formula; symmetry; case; functional; remark; result; experimental value
magnesium zinc oxide Mg5ZnO6; No. 12; -; PBE0@PBE; -; calculated Eg (direct) 6.161 eV; -
silver rhenium oxide AgReO4; No. 88; +3.6% biaxial strain parallel to (100); HSE06@PBE; -; calculated Eg (direct) 4.025 eV; -
MoSiC2; No. 156; -; MACE-MPA-0 (machine-learned potential); -; lowest ω_opt(Γ) (< 0 if imaginary) -95.96 cm⁻¹; -
magnesium manganese zirconium oxide MgMnZr2O6; No. 146; -; PBE+U; -; largest single-site spin moment (m_max) 4.610 μ_B; -
Mg2AsBr; No. 160; -; PBE+D3(BJ); -; "elastic constant C33 32.65 GPa; elastic constant C44 8.45 GPa; ν_VRH 0.343; polycrystalline P-wave velocity 3.796 km s⁻¹; aggregate shear-wave velocity VS 1.854 km s⁻¹; ΘD (elastic) 204.4 K"; -
zinc-blende SiGe; F-43m; -; GFN1-xTB (tight binding); without LO-TO splitting; ω_max(Γ) 332 cm⁻¹; Si0.5Ge0.5 (diamond-type random alloy, Fd-3m): highest zone-centre phonon = 490 cm⁻¹ (film, 300 K, Raman scattering)
ordered Hf0.75Ti0.25O2; No. 121; +2.4% [110] uniaxial strain; DFT (PBE); doubtful; CBM effective mass 2.73 m0; -
Ga3PAs2; No. 44; -; r2SCAN meta-GGA; without LO-TO splitting; ω_max(Γ) 359 cm⁻¹; -
titanium niobium nitride TiNbN2; No. 141; -; DFT (PBEsol); -; mean atomic volume 10 Å^3/atom; -
InGa2AlSb4; Cm; -; DFT-LDA; -; ΔEf -0.1 eV/atom; -
Ga6P4SbAs; No. 8; -; GFN1-xTB (tight binding); -; bulk modulus 65 GPa; -
Mn-Fe-Pd-Ni compound MnFePd3Ni3; No. 25; -; DFT (PBEsol); -; "cell parameter a 3.697 Å; cell parameter along the b axis 3.725 Å; unit-cell parameter c 7.279 Å; density ρ 10.04 g/cm^3; mean distance to the closest neighbouring atom 2.564 Å"; -
ordered AlP0.4As0.6; No. 160; -0.5% biaxial strain parallel to (0001); PET-OMat-S (machine-learned potential); -; "E(ε) − E(0) 0.607 meV/atom; mean in-plane stress σ∥ (positive = tensile) -0.848 GPa"; -
lanthanum yttrium copper antimonide LaYCu2Sb4; No. 99; -1.2% biaxial strain parallel to (110); DFT (PBEsol); -; "cell parameter a 4.282 Å; unit-cell parameter c 9.855 Å; density ρ 7.739 g/cm^3; mean distance to the closest neighbouring atom 2.847 Å; shortest Cu nearest-neighbour distance 2.626 Å; d_max from Cu to its first coordination shell 2.628 Å"; -
Sn2Se3Te; P3m1; -; PBE+D3(BJ); -; "density ρ 6.287 g/cm^3; mean distance to the closest neighbouring atom 2.831 Å; cell parameter a 3.876 Å; unit-cell parameter c 12.22 Å; mean bond length between the Sn site and its 6 nearest neighbours 2.933 Å"; -
Ru-Ir compound Ru3Ir; No. 164; -1% biaxial strain parallel to (11-20); DFT (PBEsol); -; mean atomic volume 13 Å^3/atom; -